formula  space group  system  observed  method  remark  result
Fe2InGe  No. 225  -  -  mBEEF  not the ground state; doubtful  formation energy per atom 0.34 eV per atom
ScTiAg2  No. 51  -  -  DFT-HSE06  -  calculated band-gap energy 0.00 eV
CsVCl6  No. 148  -  -  BEEF-vdW  doubtful  average electron effective mass 3.56 m0
Ta2TiB6  No. 191  -  -  mBEEF  -  cell volume per atom 8.8 Å³ per atom
RuCuAl2  No. 8  -  -  DFT-PBEsol  -  K_0 161 GPa
Mn2N (dimanganese nitride)  No. 194  -  -  DFT (LDA)  doubtful: it includes the strain energy of another functional's geometry  formation energy per atom -0.59 eV per atom
ordered PbSe0.5S0.5  No. 12  -  -  PET-OMAD-S (machine-learned potential)  -  Debye temperature from elastic constants 189.5 K
Pd2Ga3  No. 164  -  -  DFT-HSE06  -  K_0 120 GPa
YNi2Si2  No. 139  -1% (110) biaxial strain  unstrained YNi2Si2 (I4/mmm): volume 14.97 Å³/atom (diffraction)  DFT-PBEsol  -  cell volume per atom 14.4 Å³ per atom
Cs2KCl3  P-3m1  -  -  DFT-r2SCAN  without LO-TO splitting  maximum zone-center phonon frequency (no LO-TO splitting) 163 cm^-1
BaSnWO6  No. 149  -  -  DFT-PBEsol  -  static dielectric constant ε_0 16.8
RuSi2  No. 123  -  RuSi2 (phase not stated): formation enthalpy -16 kcal/mol (298 K)  DFT-r2SCAN  -  formation energy per atom -0.41 eV per atom